First-principles data

When kyanite-type Al2GeO5 in P-1 is calculated with DFT-r2SCAN, the formation enthalpy is -2.76 eV atom⁻¹.
We ran DFT-r2SCAN on BeP2N4 in R-3 and found that its formation enthalpy is -0.85 eV atom⁻¹.
When BaB<sub>6</sub> in #221 is calculated with DFT-r2SCAN, the formation enthalpy is -0.50 eV atom⁻¹. When it is measured, the formation enthalpy is -79.6 kcal/mol, or -0.493 eV/atom (298 K).
We ran DFT-r2SCAN on SrRu<sub>2</sub>P<sub>2</sub> in #139 and found that its formation enthalpy is -1.04 eV atom⁻¹.
We ran DFT-r2SCAN on Be2Sn2As3P in C2 and found that its formation enthalpy is -0.26 eV atom⁻¹.
We ran DFT-r2SCAN on AgIrAsO<sub>6</sub> in #163 and found that its formation enthalpy is -0.83 eV atom⁻¹.
We ran DFT-r2SCAN on Na<sub>2</sub>Pd<sub>3</sub>O<sub>4</sub> in #71 and found that its formation enthalpy is -0.99 eV atom⁻¹.
We ran r2SCAN+rVV10 on CsGdZnTe<sub>3</sub> in #63 and found that its formation enthalpy is -1.30 eV atom⁻¹.
When NdVO3 in P-1 is calculated with r2SCAN+U, the formation enthalpy is -3.22 eV atom⁻¹.
We ran r2SCAN+rVV10 on AuClF in #2 and found that its formation enthalpy is -0.72 eV atom⁻¹.
We ran DFT-r2SCAN on YF<sub>3</sub> in #221 and found that its formation enthalpy is -4.38 eV atom⁻¹. When YF3 (Pnma) is measured, the formation enthalpy is -1718.8 kJ/mol (298 K).
We ran DFT-r2SCAN on klockmannite CuSe in #194 and found that its formation enthalpy is -0.18 eV atom⁻¹. Measurements on CuSe (P63/mmc) find a formation enthalpy of -39.5 kJ/mol (α, 298.15 K, direct synthesis calorimetry).
We ran DFT-r2SCAN on SbO(SO<sub>4</sub>) in #2 and found that its formation enthalpy is -1.29 eV atom⁻¹.
When RbVP<sub>2</sub>S<sub>7</sub> in #5 is calculated with r2SCAN+rVV10, the formation enthalpy is -0.77 eV atom⁻¹.
When CdGa<sub>4</sub>As<sub>4</sub>S in #160 is calculated with DFT-r2SCAN, the formation enthalpy is -0.52 eV atom⁻¹.
When Sc<sub>4</sub>Hf<sub>3</sub>O<sub>12</sub> in #2 is calculated with DFT-r2SCAN, the formation enthalpy is -3.82 eV atom⁻¹.
We ran r2SCAN+rVV10 on CdSe in R3m and found that its formation enthalpy is -0.73 eV atom⁻¹. Measurements on CdSe (P63mc) find a formation enthalpy of -144.8 kJ/mol.
We ran r2SCAN+U on K<sub>2</sub>FeP<sub>2</sub>O<sub>7</sub> in #113 and found that its formation enthalpy is -2.43 eV atom⁻¹.
We ran DFT-r2SCAN on MgSO<sub>4</sub>·H<sub>2</sub>O in #15 and found that its formation enthalpy is -1.80 eV atom⁻¹. Measurements on it find a formation enthalpy of -382.9 kcal/mol for MgSO4(H2O)1 (298 K, crystalline).
When Bi<sub>4</sub>Nb<sub>2</sub>O<sub>11</sub> in #2 is calculated with DFT-r2SCAN, the formation enthalpy is -2.01 eV atom⁻¹.
We ran r2SCAN+rVV10 on YBr<sub>3</sub> in #148 and found that its formation enthalpy is -2.13 eV atom⁻¹. When YBr3 (R-3) is measured, the formation enthalpy is -845.6 kJ/mol (298 K, solution calorimetry in 4 N HX).
We ran DFT-r2SCAN on layered LiRhO<sub>2</sub> and found that its formation enthalpy is -1.43 eV atom⁻¹.
When Ta8W in I4/mmm is calculated with DFT-r2SCAN, the formation enthalpy is -0.02 eV atom⁻¹.
We ran DFT-r2SCAN on Ca<sub>2</sub>ZrS<sub>4</sub> in #55 and found that its formation enthalpy is -2.16 eV atom⁻¹.
We ran r2SCAN+U on BiFeSbO6 in P312 and found that its formation enthalpy is -1.49 eV atom⁻¹.
When KCeGeSe4 in P21 is calculated with r2SCAN+rVV10, the formation enthalpy is -1.33 eV atom⁻¹.
When KCaF3 in Pnma is calculated with DFT-r2SCAN, the formation enthalpy is -3.72 eV atom⁻¹.
When NbPSe in #71 is calculated with DFT-r2SCAN, the formation enthalpy is -0.83 eV atom⁻¹.
When SrCuP in #194 is calculated with DFT-r2SCAN, the formation enthalpy is -0.96 eV atom⁻¹.
We ran DFT-r2SCAN on LaZn<sub>3</sub>P<sub>3</sub> in #194 and found that its formation enthalpy is -0.75 eV atom⁻¹.
We ran r2SCAN+U on Ti15TaO32 in P-4m2 and found that its formation enthalpy is -3.29 eV atom⁻¹.
We ran r2SCAN+U on ZnFeF4 in Cmmm and found that its formation enthalpy is -2.56 eV atom⁻¹.